DFT results

hexagonal BN in #194, +1% equibiaxial strain in (0001), other strain components zero by rVV10 → lowest optical phonon at the zone centre (negative if imaginary) 35.83 cm⁻¹
monoclinic BiSbSe<sub>3</sub> in #9 by DFT (PBE) → volume 31 Å³ per atom
hexagonal NbW<sub>2</sub>MoS<sub>8</sub> in #187 by GFN1-xTB (tight binding) (remark: doubtful: it relaxed to a cell whose proportions differ from the given one's by over 8%) → volume 17 Å³ per atom
orthorhombic Ca<sub>2</sub>SnO<sub>4</sub> in #55, -1.5% uniaxial deformation along [001], cell otherwise fixed by rigid-ion Morse (force field) (remark: without LO-TO splitting) → highest zone-center phonon frequency 734 cm⁻¹
trigonal In<sub>2</sub>AlP<sub>3</sub> in #156 by MACE-MPA-0 (machine-learned potential) → elastic constant C44 28.18 GPa, Poisson's ratio (Hill average) 0.312, Vickers hardness (empirical estimate) 5.018 GPa, longitudinal speed of sound in a polycrystal 5.557 km/s, transverse speed of sound in a polycrystal 2.903 km/s, elastic Debye temperature 332.8 K
monoclinic Cu<sub>6</sub>SeS<sub>5</sub> in #8, -2.4% (010) biaxial strain by DFT (r2SCAN) → computed band gap 0.0 eV
diamond-cubic Ge in Fd-3m by hybrid DFT (HSE06) → computed smallest direct gap 0.315 eV
rhombohedral Ag<sub>2</sub>CoO<sub>2</sub> in #166 by DFT (PBE) → net magnetic moment 0.0 μB per atom
monoclinic ordered In<sub>0.4</sub>Al<sub>0.6</sub>As in #5 by DFT (PBEsol) → lattice constant a 13.03 Å, lattice constant b 5.840 Å, lattice constant c 9.215 Å, density 4.582 g/cm³, mean distance to the nearest neighbour 2.493 Å, β of the conventional cell 134.9 °
KAgPdBr4 in Pmmm by DFT-LDA (remark: doubtful: the gap is so narrow that the bands may be inverted) → mean electron effective mass 0.56 electron masses
tetragonal PbCaTi<sub>2</sub>O<sub>6</sub> in #123, at 1.5 GPa by SevenNet-0 (machine-learned potential) → volume 12 Å³ per atom
trigonal VMoN<sub>2</sub> in #164 by DFT (PBE) → density of states within about 0.2 eV of the Fermi level 0.491 states/eV per atom, mean Fermi velocity 4.798 10⁵ m/s
Co in Fm-3m by DFT (PBE) → density of states within about 0.2 eV of the Fermi level 1.192 states/eV per atom, mean Fermi velocity 3.672 10⁵ m/s, spin polarisation near the Fermi level -74.49 %, shear modulus (Hill average) 101.7 GPa, Young's modulus (Hill average) 263.5 GPa, elastic constant C11 294.4 GPa [experimental value: Young's modulus = 199.7 GPa (β (fcc), 298 K), C11 = 225 GPa (298 K); Co (hcp, P63/mmc): shear modulus = 75.8 GPa]
tetragonal Li<sub>2</sub>PbNSb in #123 by RPBE → lowest optical phonon at the zone centre (negative if imaginary) 27.33 cm⁻¹
monoclinic Y<sub>2</sub>GeSiO<sub>7</sub> in #12, -1% uniaxial deformation along [100] by DFT (PBEsol) → computed smallest direct gap 4.416 eV
tetragonal SnSi<sub>2</sub> in #139 by GFN1-xTB (tight binding) → energy relative to the C2/m structure 145.2 meV/atom